Simulation summary

tetragonal ZrNbO4 (P-4m2, No. 115); PET-MAD-S 1.6 (machine-learned potential); atomic volume 11 A^3/atom
gamma-silicon nitride, at 1.5 GPa; RPBE; atomic volume 9 A^3/atom; vs observed: Si3N4 (P63/m) at ambient pressure: volume = 10.39 Å³/atom (150 K, diffraction)
monoclinic ordered Sn0.5Ge0.5S0.5Se0.5 (Pm, No. 6), (001)-plane biaxial strain: +1%; rev-vdW-DF2; atomic volume 25 A^3/atom
orthorhombic MgSn3O4 (Pmm2, No. 25), at 4.5 GPa; rev-vdW-DF2; atomic volume 16 A^3/atom
monoclinic Pt5Si6 (C2/c, No. 15), at 6 GPa; TPSS; atomic volume 15 A^3/atom
Pb4SSe2Te (Cm); PET-OMat-S (machine-learned potential); atomic volume 31 A^3/atom
rhombohedral FeNi (R-3m, No. 166); DFT-PBEsol; atomic volume 11 A^3/atom; vs observed: FeNi (P4/mmm): volume = 11.49 Å³/atom (diffraction)
hexagonal La2NiP2Se (P-6m2, No. 187); DFT-PBEsol; atomic volume 30 A^3/atom